Computed values

AuAg2Pd (P-6m2, no. 187), at the lattice parameters of AuAg2In by PBEsol → Drude plasma energy (mean over directions) 6.558 eV, Drude plasma energy (in the basal plane) 6.832 eV, Drude plasma energy (along c) 5.973 eV, resistivity times mean free path, ρλ (mean over directions) 10.95 10⁻¹⁶ Ω m², resistivity times mean free path, ρλ (in the basal plane) 9.752 10⁻¹⁶ Ω m², resistivity times mean free path, ρλ (along c) 14.52 10⁻¹⁶ Ω m²
InAl2As3 (P3m1, no. 156) by r2SCAN → volume 25 Å³ per atom
NbTa2VC4 (P4/mmm, no. 123) by PBEsol → bulk modulus 330 GPa
B2NAs (P-4m2, no. 115), (001)-plane biaxial strain: -1% by GFN1-xTB (tight binding) → volume 9 Å³ per atom
WC-type NbN (P-6m2, no. 187), (11-20)-plane biaxial strain: -1% by PBEsol (remark: doubtful) → electron-phonon coupling constant λ 0.106, electrons' mean free path at 300 K 21.01 nm [experiment: unstrained NbN (Fm-3m): electron–phonon coupling constant = 0.906 (by McMillan's formula)]
hexagonal NiSe (P6_3/mmc, no. 194) by PBEsol → elastic constant C13 100.6 GPa, elastic constant C33 203.4 GPa, elastic constant C44 22.95 GPa, Drude plasma energy (mean over directions) 5.362 eV, Drude plasma energy (in the basal plane) 4.804 eV, Drude plasma energy (along c) 6.333 eV
AlZrCN (R3m) by PBEsol → bulk modulus 225 GPa
SrCu2Se2 (I4/mmm) by PET-OMAD-S (machine-learned potential) → shear modulus (Hill average) 24.22 GPa, Young's modulus (Hill average) 64.33 GPa, elastic constant C11 117.0 GPa, elastic constant C12 19.45 GPa, elastic constant C13 44.66 GPa, elastic constant C33 111.9 GPa
ScInAlN3 (P3m1, no. 156), at the lattice parameters of ScInGaN3 by GW (G₀W₀@PBE) → calculated band gap 2.8 eV
BaAu2 (P6/mmm, no. 191), (10-10)-plane biaxial strain: +0.5% by optB88-vdW → density of states within about 0.2 eV of the Fermi level 0.322 states/eV per atom, mean Fermi velocity 6.227 10⁵ m/s, energy relative to the unstrained cell 0.166 meV/atom, mean in-plane stress, positive in tension 0.262 GPa
hcp Ag (P63/mmc) by r2SCAN → resistivity at 300 K 2 μΩ cm [experiment: Ag (Fm-3m): resistivity = 1.59 μΩ cm (DC)]
Rh3Ni (P-6m2, no. 187) by PBEsol → elastic constant C13 188.6 GPa, elastic constant C33 449.8 GPa, elastic constant C44 77.84 GPa, Poisson's ratio (Hill average) 0.330, longitudinal speed of sound in a polycrystal 5.920 km/s, transverse speed of sound in a polycrystal 2.985 km/s